First-principles data

With DFT (PBEsol), we obtain for FeRuO4 in I41md (on the lattice of FeSbO4) (remark: doubtful) a net magnetic moment μ of 0.00 μB per atom.
With HSE06+D3(BJ), we obtain for SeO4 in #15 (remark: not the ground state) a net magnetic moment μ of 0.40 μB per atom.
Calculations on GdSH in #129 (at 4 GPa) with WC yield a net magnetic moment μ of 2.34 μB per atom.
Calculations on NaGdS2 in #166 with PBEsol+U+SOC yield a net magnetic moment μ of 1.74 μB per atom. When it is measured, the saturation moment per atom is 1.8 μB (powder, 0.5 K, SQUID magnetometry).
Calculations on MnS2 in P63mc (-1.2% biaxial strain in the (0001) plane) with HSE06 hybrid DFT yield a net magnetic moment μ of 1.00 μB per atom.
Calculations on AlNiCoNb in #129 with MS-B86bl (remark: doubtful) yield a net magnetic moment μ of 0.35 μB per atom.
Calculations on Co2B in #140 (at 5 GPa) with HSE12s (remark: doubtful: the cell isn't fully relaxed) yield a net magnetic moment μ of 1.25 μB per atom. Measurements on Co2B (Al2Cu type, I4/mcm) at ambient pressure find a saturation moment per atom of 0.507 μB (bulk magnetic measurements).
Calculations on Al3Pu in #166 (+3.6% uniaxial strain along [11-20]) with r2SCAN meta-GGA (remark: not the ground state) yield a net magnetic moment μ of 1.31 μB per atom.
Calculations on Pr2O2S in P-3m1 with r2SCAN+SOC yield a net magnetic moment μ of 0.79 μB per atom.
With r2SCAN meta-GGA, we obtain for MnAg3 in P4/mmm (+3.6% shear strain between [110] and [001]) a net magnetic moment μ of 0.00 μB per atom.
With PBEsol+SOC, we obtain for L12 TiCo3 in Pm-3m a net magnetic moment μ of 0.58 μB per atom.
With HLE17, we obtain for FeNa2Br4 in #65 (spins parallel) a net magnetic moment μ of 0.57 μB per atom.
Calculations on Pt4Fe2MoCu in #123 with HSE06 hybrid DFT yield a net magnetic moment μ of 0.95 μB per atom.
With vdW-DF-C09, we obtain for rhombohedral BiFeO3 in R3c a net magnetic moment μ of 0.00 μB per atom. When BiFeO3 (perovskite) is measured, the saturation moment per atom is 0.01 μB (in a saturating field, 5 K, weak ferromagnetism of canted antiferromagnet, epitaxial film, SQUID magnetometry).
With PBEsol+SOC, we obtain for AlB2-type PuB2 (+2% uniaxial strain along [0001]) (remark: not the ground state) a net magnetic moment μ of 1.03 μB per atom.
Calculations on B19 AuTi martensite with OFR2 yield a net magnetic moment μ of 0.48 μB per atom.
With TASK, we obtain for CoIr4Zr5 in #123 a net magnetic moment μ of 0.10 μB per atom.
With DFT (PBEsol), we obtain for layered LiCrO2 in R-3m (spins alternating (11-20) planes) a net magnetic moment μ of 0.00 μB per atom.
Calculations on FeK2F5 in #123 with B1WC yield a net magnetic moment μ of 0.00 μB per atom.
With PBEsol+U, we obtain for MnUSr2O6 in #225 a net magnetic moment μ of 0.50 μB per atom.
Calculations on Al4Ni2CoTa in #123 with DFT (PBEsol) yield a net magnetic moment μ of 0.10 μB per atom.
Calculations on RuNiPtGa in F-43m (on the lattice of RuNiPtAl) with optB88-vdW+SOC yield a net magnetic moment μ of 0.00 μB per atom.
Calculations on CuPt6Cr in #225 with PBEsol+SOC yield a net magnetic moment μ of 0.25 μB per atom.
Calculations on Mg7MnO8 in P4/mmm (-1% uniaxial strain along [110]) with r2SCAN meta-GGA yield a net magnetic moment μ of 0.31 μB per atom.